Computed values

1. Al4Te2SeS (No. 156), -1.5% (0001) biaxial strain: B3PW91 computed Eg 1.82 eV
2. MoW2S9 (No. 65), pressurized to 3 GPa: PET-OMAD-S (machine-learned potential) average volume per atom 26.0 Å3/atom
3. AlAuCs2I6 (No. 123): PET-OMAD-S (machine-learned potential) lowest zone-centre optic mode frequency (negative when imaginary) -113.2 cm-1
4. CsGeI2Br (No. 47), pressurized to 1 GPa: PBE average volume per atom 38.5 Å3/atom
5. ZnHgSe2 (No. 156), -1.6% (10-10) biaxial strain: r2SCAN c 6.819 Å, calculated density 6.862 g/cm3, average nearest-neighbor distance ⟨dNN⟩ 2.497 Å, shortest center-to-vertex distance in the Se coordination polyhedron 2.433 Å, maximum first-shell Se–neighbour separation r_max 2.636 Å, εzz (z normal to the (10-10) plane) 1.761 %
6. chalcopyrite magnesium silicon phosphide, +1.5% (001) biaxial strain: HSE06@PBE computed smallest direct gap 1.897 eV; vs experiment: unstrained MgSiP2 (I-42d): band gap 2.2 eV
7. 39R-silicon carbide: vdW-DF-cx (remark: doubtful: it includes the strain energy of another functional's geometry) ΔHf -0.25 eV/atom; vs experiment: SiC (cubic, beta, F-43m): formation enthalpy -65.3 kJ/mol (298.15 K)
8. BiFeNb (No. 216), constrained to the NbFeSb lattice: PET-OMat-S (machine-learned potential) bulk modulus B 200 GPa